Q: What does r²SCAN give for the (111) surface of half-Heusler MgNiBi (space group F-43m) (no spin)?
A: The specific surface energy is 0.90 J m⁻².

Task: estimate the r²SCAN+rVV10 result for Sc2(SeO3)(SeO4)(TeO3) (space group P21/c).
Answer: density ρ 4.11 g cm⁻³, energy above the convex hull of competing phases 32 meV per atom and cohesive energy (E_coh) 4.92 eV atom⁻¹

Q: What does r²SCAN give for MgAgAs-type ScAuSn?
A: The total magnetic moment per atom is 0.00 μ_B/atom.

Task: estimate the the RPA on formation and cohesion (on r²SCAN's orbitals) result for intermetallic TaPt₂ (space group Cmcm, orthorhombic).
Answer: RPA cohesive energy 7.21 eV atom⁻¹ and formation energy from exact exchange plus RPA correlation (EXX+RPA) -0.804 eV atom⁻¹

Task: estimate the r²SCAN+DMFT at 600 K with a fixed double counting result for V5Te8 (space group C2/m).
Answer: DMFT magnetic-ion character of the band-edge states (lesser of the two edge values, 0 if there is no gap or a broad band defines it) 0.00 %

Task: estimate the r²SCAN result for the (101̄0) surface plane of lanthanum copper tin selenide La₃CuSnSe₇ (space group P6₃, hexagonal).
Answer: E_vac − E_VBM 5.54 eV

Task: estimate the r²SCAN+U result for GaCrTeO₆ (space group P4₂nm, tetragonal).
Answer: cell volume per atom 10.4 Å³/atom

Q: What does r²SCAN give for FeSiB (space group C2/m)?
A: The density ρ is 5.25 g cm⁻³, the energy above the convex hull of competing phases is 58 meV per atom, the cohesive energy (E_coh) is 5.35 eV atom⁻¹ and the DOS at the Fermi level is 0.09 per eV per atom.

Task: estimate the r²SCAN result for the nickel vanadium oxide NiVO₄ (space group C2/m, monoclinic).
Answer: density ρ 4.39 g cm⁻³, energy above the convex hull of competing phases 60 meV per atom and cohesive energy (E_coh) 5.30 eV atom⁻¹

Experimentally, Sc3IrC4 (C2/m) has a volume of 11.57 Å³/atom (diffraction).
Q: What does r²SCAN give for the scandium iridium carbide Sc₃IrC₄ (space group C2/m, monoclinic)?
A: The cell volume per atom is 11.6 Å³/atom.

Q: What does r²SCAN give for intermetallic MnAl₃ (space group P1̄, triclinic)?
A: The K_0 is 83 GPa.

Q: What does r²SCAN+U give for MgNiGe₂O₆ (space group C2/c, monoclinic)?
A: The K_0 is 139 GPa.